## Sc4Ru2PdZn (R-3m)
r2SCAN results
electrons per atom (filled shells, Sc 3d): 1.9
band centre from the Fermi level (filled shells, Sc 3d): -2.08 eV
electrons per atom (filled shells, Ru 4d): 7.6
band centre from the Fermi level (filled shells, Ru 4d): -2.00 eV
electrons per atom (filled shells, Pd 4d): 9.2
band centre from the Fermi level (filled shells, Pd 4d): -3.91 eV

## TlCu3S2 (C2/m)
r2SCAN+SOC results
valence spin splitting: 0.00 meV
valence spin splitting coefficient α: 0.00 eV Å
conduction spin splitting: 0.00 meV
conduction spin splitting coefficient α: 0.00 eV Å

## K5AlGe8 (R-3m)
r2SCAN results
hole mass (in the ab plane): 0.66 m_e
hole mass (along c): 2.0 m_e

## K2MoAs2O9 (P21/c)
r2SCAN results
energy above hull: 0.0 meV/atom
cohesive energy: 4.57 eV/atom
density: 3.49 g/cm³

## NbB (Pnma)
r2SCAN results
field gradient Vzz (Nb): 2.40 ×10²¹ V/m²
field gradient's asymmetry (Nb): 0.63
quadrupole coupling size (Nb): 18.6 MHz
highest NQR line (Nb): 3.00 MHz
field gradient Vzz (B): -0.38 ×10²¹ V/m²
field gradient's asymmetry (B): 0.65

## Pd (I4/mmm)
r2SCAN results
volume: 15.0 Å³/atom
experiment: Pd (Fm-3m): volume 14.75 Å³/atom (diffraction)

## LaIrI (P-3m1)
r2SCAN+rVV10 results
resistivity times mean free path along worst axis: 335 ×10⁻¹⁶ Ω m²

## Zr3RhPt2ZnIn2 (Amm2)
r2SCAN results
mean interband ε2 from 800 to 2500 nm: 27

## AlSbSe4 (C2/m)
r2SCAN+rVV10 results
mean Bader charge (Al): 2.23 e
mean Bader charge (Sb): 1.26 e
mean Bader charge (Se): -0.87 e

## Rb2GaNpCl6 (P-1)
r2SCAN+rVV10 results
site moments (Np): 3.67 μB

## GaBi3 (Pm-3m)
r2SCAN+rVV10 results
nearest neighbours (Ga–Bi): 3.43 Å

## NaLiBa2Cl6 (P21/c)
r2SCAN+rVV10 results
electrons per atom (filled shells, Ba 5p): 6.0
band centre from the valence band top (filled shells, Ba 5p): -10.40 eV
electrons per atom (filled shells, Cl 3p): 5.8
band centre from the valence band top (filled shells, Cl 3p): -1.04 eV

## SrPd3Ga5 (Cmcm)
r2SCAN results
interband ε2 (0.5 eV): 74
interband ε2 (0.75 eV): 66
interband ε2 (1 eV): 40
interband ε2 (1.25 eV): 30
interband ε2 (1.5 eV): 24
interband ε2 (2 eV): 14

## ZrCoGe2 (P4/nmm)
r2SCAN results
field gradient Vzz (Zr): -3.20 ×10²¹ V/m²
field gradient's asymmetry (Zr): 0.00
quadrupole coupling size (Zr): 13.6 MHz
highest NQR line (Zr): 4.09 MHz
field gradient Vzz (Co): -0.71 ×10²¹ V/m²
field gradient's asymmetry (Co): 0.00

## Mg5Pt6Zn (Immm)
r2SCAN results
resistivity times mean free path along worst axis: 19.1 ×10⁻¹⁶ Ω m²

## Sc3Ru2RhAl3 (P-62m)
r2SCAN results
plasma frequency: 3.18 eV
rms Fermi velocity: 3.01 ×10⁵ m/s
resistivity times mean free path: 16.3 ×10⁻¹⁶ Ω m²
lowest plasma frequency: 3.00 eV
highest plasma frequency: 3.50 eV
resistivity times mean free path along best axis: 12.6 ×10⁻¹⁶ Ω m²

## EuV2Al20 (Fd-3m)
r2SCAN results
mean Bader charge (Eu): 1.06 e
mean Bader charge (V): -0.36 e
mean Bader charge (Al): -0.02 e

## NaNdFeWO6 (P21)
r2SCAN+U results
Curie Weiss temperature without 4f moments: -22 K

## SrCaO2 (I41/amd)
r2SCAN results
bulk modulus: 104 GPa

## Rb3Li2UCl9 (P-3m1)
r2SCAN+U results
electron effective mass: 11.00 m_e

## LaSc2Ga3 (P4/mmm)
r2SCAN results
remark: metallic, and in good metals electrons carry most of the heat
bulk over shear modulus: 1.91
longitudinal sound speed: 4.65 km/s
transverse sound speed: 2.58 km/s
mean sound speed: 2.88 km/s
Debye temperature: 310 K
minimum lattice thermal conductivity: 0.71 W/(m K)

## ZrMoB3 (Cmcm)
r2SCAN results
remark: metallic, and in good metals electrons carry most of the heat
bulk over shear modulus: 1.26
longitudinal sound speed: 8.92 km/s
transverse sound speed: 5.54 km/s
mean sound speed: 6.11 km/s
Debye temperature: 837 K
minimum lattice thermal conductivity: 2.4 W/(m K)

## Y3Au3Ga8 (C2/m)
r2SCAN results
states at the Fermi level per eV per atom of its element (Y 4d): 0.69
states at the Fermi level per eV per atom of its element (Au 5d): 0.12
states at the Fermi level per eV per atom of its element (Ga 4s): 0.073
states at the Fermi level per eV per atom of its element (Ga 4p): 0.22

## Ti2Pd2InSb (I-42d)
r2SCAN results
energy above hull: 7 meV/atom
cohesive energy: 4.35 eV/atom
density: 7.69 g/cm³
formation energy with spin-orbit coupling: -0.602 eV/atom